Formula	Symmetry	Case	Theory	Remark	Result	experimental value
HfZrTi2O8	P2/m	-	MACE-MPA-0 (machine-learned potential)	-	E<sub>form</sub> -3.23 eV atom⁻¹	-
Zn<sub>4</sub>HgS<sub>3</sub>Se<sub>2</sub>	Cm	-	PBEsol	-	shortest Zn–neighbor distance in the first coordination shell 2.313 Å; longest center-to-vertex distance in the Zn coordination polyhedron 2.441 Å	-
FeB	Pnma	-	WC	-	net magnetization 0.59 μ_B/atom	net moment = 0.55 μB/atom (from magnetic isotherms, on a polycrystal)
Pb2Sn4S3Se3	P2/m	+0.8% biaxial strain in the (001) plane	PBEsol	-	cell volume per atom 25.9 Å³/atom	-
rock-salt ScN	-	-	PW91	-	average DOS within approximately ±0.2 eV of the Fermi level 0.021 states/eV per atom	-
AsP<sub>2</sub>	P2<sub>1</sub>/m	using the SbP<sub>2</sub> cell parameters	PBE+D3(BJ)	-	average DOS within approximately ±0.2 eV of the Fermi level 0.306 states/eV per atom	-
GeSi<sub>5</sub>N<sub>8</sub>	Pm	-	PBE	-	computed bandgap energy 4.25 eV	-
W<sub>2</sub>NbS<sub>6</sub>	-	nanosheet, biaxial in-plane strain ε = +1%	MACE-MPA-0 (machine-learned potential)	-	strain energy 2.739 meV per atom; average in-plane stress (tensile positive) 1.412 N/m	-
KN3	P4/mmm	-	r2SCAN	-	electron band mass 0.70 m0	-
InAg<sub>3</sub>	Cmmm	-	PBEsol	-	E<sub>form</sub> 0.07 eV atom⁻¹	-
ZrHfGe<sub>2</sub>O<sub>8</sub>	I-4	-4.5% (001) biaxial strain, out-of-plane dimension fixed	PBE	-	nearest-neighbor distance averaged over all atoms 1.803 Å; shortest Zr–neighbor distance in the first coordination shell 2.078 Å; longest center-to-vertex distance in the Zr coordination polyhedron 2.238 Å	-
TaAs	P6<sub>3</sub>mc	-	PBEsol	-	cell volume per atom 18.0 Å³/atom	-
L10 NiFe	-	-	PBE	-	ħω_p,c 6.162 eV; bulk resistivity × MFP, directional mean 7.227 10⁻¹⁶ Ω m²; ρλ figure of merit for basal-plane transport 6.861 10⁻¹⁶ Ω m²; ρ<sub>0λ</sub> along c 8.090 10⁻¹⁶ Ω m²	-
CuTa	R-3m	+2.25% (0001) biaxial strain, out-of-plane dimension fixed	PBEsol	-	average DOS within approximately ±0.2 eV of the Fermi level 0.767 states/eV per atom; mean Fermi velocity ⟨v<sub>F</sub>⟩ 5.115 10⁵ m/s; ⟨σ<sub>∥</sub>⟩ (tension positive) 8.687 GPa	-
CsBr<sub>2</sub>F	P4/mmm	-	LDA	without LO-TO splitting	maximum zone-center phonon frequency (no LO-TO splitting) 284 1/cm	-
Si2N2O	Cmc21	-2% uniaxial strain along [100]	PBE	-	strain energy 4.319 meV per atom; σ (uniaxial, tension positive) -5.439 GPa	-
Pb2TiRuO6	Pmm2	-0.8% biaxial strain in the (001) plane	PBE	-	longest center-to-vertex distance in the Pb coordination polyhedron 3.061 Å; out-of-plane strain ε<sub>⊥</sub> for the (001) orientation 0.863 %	-
TaNbC2	R-3m	-	PBE	-	cell volume per atom 11.3 Å³/atom	-
Ga<sub>2</sub>Al<sub>3</sub>YN<sub>6</sub>	P3m1	-3.6% (0001) biaxial strain	PBEsol	-	strain energy 46.41 meV per atom; ⟨σ<sub>∥</sub>⟩ (tension positive) -22.61 GPa	-
TiZrSi<sub>2</sub>	Cmmm	-	LAK	-	average DOS within approximately ±0.2 eV of the Fermi level 0.544 states/eV per atom	-
GaInSe<sub>2</sub>	R3m	-	PBE+D3(BJ)	-	minimum optical phonon frequency ω<sub>min</sub> at the Γ point (imaginary modes negative) 45.10 1/cm	-
Mg5HgS6	P3m1	-	HSE06@PBE	-	computed bandgap energy 2.40 eV	-
zinc-blende ZnS	F-43m	-	r2SCAN+D3(BJ)	-	cell volume per atom 19.1 Å³/atom	volume = 19.84 Å³/atom (diffraction)
GeSi<sub>11</sub>	Cm	-2.4% (001) biaxial strain	r2SCAN	-	a-axis length 14.00 Å; unit-cell parameter b 3.753 Å; c-axis lattice parameter 9.324 Å; volumetric mass density 2.690 g/cc; nearest-neighbor distance averaged over all atoms 2.325 Å; shortest Si–neighbor distance in the first coordination shell 2.316 Å	-
Zn<sub>3</sub>MgO<sub>4</sub>	P3m1	+0.8% (0001) biaxial strain	r2SCAN	-	out-of-plane strain ε<sub>⊥</sub> for the (0001) orientation -0.841 %	-
cubic perovskite FeSrO<sub>3</sub>	Pm-3m	collinear AFM, moments changing sign from one (110) plane to the next	PBE	-	computed bandgap energy 0.00 eV	FeSrO3 (Pm-3m): band gap = 0.0 eV (film, ellipsometry)
L12 Cu<sub>3</sub>Au	-	-	r2SCAN	-	cell volume per atom 13.1 Å³/atom	volume = 13.08 Å³/atom (diffraction)
Al<sub>2</sub>BP<sub>3</sub>	P3m1	-	TPSS	-	harmonic mean of the directional hole effective masses 0.422 m0	-
β-Si<sub>3</sub>N<sub>4</sub>	P6<sub>3</sub>/m	initially P63/m	TPSS	-	computed bandgap energy 4.38 eV	Si3N4 (amorphous): band gap = 5.0 eV (approximate value)
GaIn<sub>3</sub>Se<sub>2</sub>S<sub>2</sub>	P3m1	at a pressure of 6 GPa	r2SCAN+rVV10	-	computed bandgap energy 1.20 eV	-
NiCoSi	F-43m	-	LDA	doubtful	net magnetization 0.32 μ_B/atom	-
CrFeCo4Ge2	R-3m	on the lattice of CrFeRh4Ge2	PBEsol	-	net magnetization 1.25 μ_B/atom	-